First-principles data

Compound & Symmetry & System & Method & Calculated electronic band gap [eV] & experiment \\
\hline
Sn4SSe3 & Pm & - & LDA & 0.4 & Sn4SSe3 (alloy, Pnma): band gap = 0.99 eV (77 K) \\
ordered W$_{0.5}$Mo$_{0.5}$S$_{1.25}$Se$_{0.75}$ & Pm & +1.2% uniaxial strain along [100] & GFN1-xTB (tight binding) & 1.3 & - \\
hydrogen & I4/mmm & +1.2% uniaxial strain along [001] & GW (G₀W₀@LDA) & 14.3 & unstrained H2 (solid, P63/mmc): band gap = 15.0 eV (solid molecular hydrogen) \\
CsGeFI$_2$ & P4/mmm & - & PBE0 & 1.9 & - \\
TiCo$_2$Be & Fm$\bar{3}$m & +2.25% biaxial strain in the (110) plane & r2SCAN & 0.0 & - \\
ordered InSe$_{0.5}$S$_{0.5}$ & P$\bar{6}$m2 & - & HSE06@PBE & 1.1 & - \\
LiLaVAs$_2$ & Pmmm & +3.6% biaxial strain in the (100) plane & rSCAN & 0.0 & - \\
NiZn & Pm$\bar{3}$m & on the lattice of AgZn & PBE & 0.0 & - \\
YCu$_2$InO$_4$ & P$\bar{3}$m1 & - & PBE & 0.5 & - \\
titanium(IV) oxide & P3$_1$21 & - & HSE06 & 5.1 & TiO2 (anatase, I41/amd): band gap = 3.2 eV (bulk value) \\
stannous sulfide & Pnma & on the lattice of SnSe & HSE06 & 2.0 & unstrained SnS (alpha-SnS, orthorhombic Pnma): band gap = 1.05 eV \\
TaAl2 & Cmmm & - & RPBE & 0.0 & - \\